Simulation summary

Task: estimate the r2SCAN+rVV10 result for K₂PbO₂ (P-1, No. 2).
Answer: heat of formation -1.44 eV/atom

Task: estimate the r²SCAN result for a Ba₂CaB₆O₁₂(10-17) slab (R-3, No. 148).
Answer: γ_surf 0.54 J m-2

Task: estimate the PBEsol+DMFT at 600 K with a fixed double counting, paramagnetic result for VMn (Pm-3m) (double counting: fixed, bands: pbesol, kelvin: 600).
Answer: energy gap from paramagnetic DMFT 0.0 eV, correlation-induced mass enhancement calculated with DMFT 1.33, Sommerfeld parameter γ per f.u. in dynamical mean-field theory (DMFT) 2.6 mJ/(mol K²), long-time local moment from DMFT 0.17 Bohr magnetons and max. local √⟨m_z²⟩ (DMFT) 1.98 Bohr magnetons

Task: estimate the G0W0@HSE06 with spin-orbit coupling result for BeSnSb₂ (I-42d, No. 122).
Answer: signed inversion gap at the G0W0 level (negative when bands are inverted) 0.82 eV and G0W0 class margin 0.82 eV

Task: estimate the r²SCAN result for Y3CdN (Pm-3m).
Answer: heat of formation -1.00 eV/atom

Task: estimate the r2SCAN+U result for Sr2V3O9 (Cc).
Answer: volume per atom 13.2 Å^3/atom

Q: What does r²SCAN give for an In₂O₃(110) slab (Ima2, No. 46)?
A: The γ_surf is 1.08 J m-2.

Task: estimate the diffusion Monte Carlo on cohesion (with LDA's fixed nodes) result for (HPOI₃)(AsF₆) (Pnma, No. 62).
Answer: DMC cohesive energy 3.12 eV/atom

Task: estimate the r²SCAN result for a Mn₃Pd₅(010) slab (Cmmm, No. 65).
Answer: γ_surf 1.68 J m-2

Task: estimate the r²SCAN result for MnFeSn₄ (I422, No. 97).
Answer: G 51 GPa and tensile modulus 122 GPa

Task: estimate the r²SCAN result for the (100) surface of Ca3Mo2O7 (Cmc21).
Answer: γ_surf 0.90 J m-2

Q: What does derived from diffusion Monte Carlo on cohesion (with LDA's fixed nodes) and from the RPA on formation and cohesion (on r2SCAN's orbitals) give for BaCaMgP₂ (Cmc2₁, No. 36)?
A: The RPA underestimation of the cohesive energy is 0.07 eV/atom.

Task: estimate the r²SCAN result for the (10-11) surface of PrNiHg (P-62m) (no spin).
Answer: γ_surf 1.09 J m-2

Q: What does AFQMC on the volume (with the RPA's size correction) give for ReO3-type CaZrF₆?
A: The B_AFQMC is 62.4 GPa, the V_AFQMC is 19.31 Å^3/atom and the relative AFQMC correction to the equilibrium volume is -0.6 %.
Measurements on it find a bulk modulus of 37 GPa (300 K).

Q: What does r2SCAN+U give for NiGeO₂ (C2/m, No. 12)?
A: The net magnetic moment μ is 0.00 μB per atom.

Task: estimate the r²SCAN result for a pyrite-type PdN₂(211) slab.
Answer: γ_surf 0.07 J m-2